Simulation summary

PET-OMat-S (machine-learned potential) run on Ga₂InP₂As [No. 44] finished: mean atomic volume = 23.5 Å^3/atom
PBEsol run on Li4BaN2 [I41/amd], -0.5% biaxial strain in the (110) plane finished: mean atomic volume = 14.6 Å^3/atom
rigid-ion Morse (force field) run on ordered MgSn₀.₅Si₀.₅O₃ [No. 146], (0001) biaxial strain, ε = +3% finished: mean atomic volume = 10.8 Å^3/atom
LDA run on AgTaO3 [Pm-3m], -2% biaxial strain in the (001) plane finished: mean atomic volume = 11.7 Å^3/atom [experiment: unstrained AgTaO3 (R3c): volume = 12.10 Å³/atom (diffraction)]
PET-OMAD-S (machine-learned potential) run on tetragonal barium titanate, (001) biaxial strain, ε = +0.5% finished: mean atomic volume = 12.8 Å^3/atom [experiment: unstrained BaTiO3 (P4mm): volume = 12.85 Å³/atom (diffraction)]
PBE run on Ti₂MoIrSi₄ [No. 6], (001) biaxial strain, ε = -4.5% finished: mean atomic volume = 14.1 Å^3/atom
LDA run on Hf2ZrNbO8 [Amm2] finished: mean atomic volume = 10.5 Å^3/atom
optB88-vdW run on ordered W₀.₅Mo₀.₅N [No. 194] finished: mean atomic volume = 10.2 Å^3/atom
GFN1-xTB (tight binding) run on Ti4WC5 [R-3m] finished: mean atomic volume = 9.5 Å^3/atom
MACE-MPA-0 (machine-learned potential) run on CaBiI [No. 69] finished: mean atomic volume = 35.9 Å^3/atom
PBEsol run on Zr3NbN4 [Pm-3m] finished: mean atomic volume = 11.5 Å^3/atom
LDA run on PbCdCl₄ [No. 123] finished: mean atomic volume = 24.2 Å^3/atom
PBEsol run on ordered In₀.₅Ga₀.₅Sb₀.₅As₀.₅ [No. 160] finished: mean atomic volume = 28.6 Å^3/atom
PBEsol run on ordered CdS₀.₅Se₀.₅ [No. 8] finished: mean atomic volume = 26.5 Å^3/atom
rVV10 run on In₂NP [No. 187] finished: mean atomic volume = 25.5 Å^3/atom
LDA run on Au3Cu3In2 [Amm2] finished: mean atomic volume = 15.6 Å^3/atom
GFN1-xTB (tight binding) run on Pb3CdTe4 [Imma], -0.8% biaxial strain in the (100) plane finished: mean atomic volume = 29.4 Å^3/atom
PBEsol run on Fe5Co4Pd [P4/mmm], +0.5% biaxial strain in the (001) plane finished: mean atomic volume = 11.5 Å^3/atom
SCAN run on zinc-blende tin antimonide finished: mean atomic volume = 39.2 Å^3/atom [experiment: SnSb (Fm-3m): volume = 28.79 Å³/atom (diffraction)]
LDA run on MoSeTe [No. 187] finished: mean atomic volume = 21.9 Å^3/atom
PET-MAD-S 1.6 (machine-learned potential) run on ordered Mg₀.₂₅Zn₀.₇₅O [No. 156], -2% uniaxial strain parallel to [0001] finished: mean atomic volume = 11.7 Å^3/atom
rigid-ion Morse (force field) run on ordered Zr₀.₂₅Ti₀.₇₅O₂ [No. 12], under 3 GPa finished: mean atomic volume = 10.9 Å^3/atom
rVV10 run on ordered GeS₀.₅Se₀.₅ [No. 6] finished: mean atomic volume = 23.7 Å^3/atom
LDA run on Ti₅SiC₆ [No. 157] finished: mean atomic volume = 11.3 Å^3/atom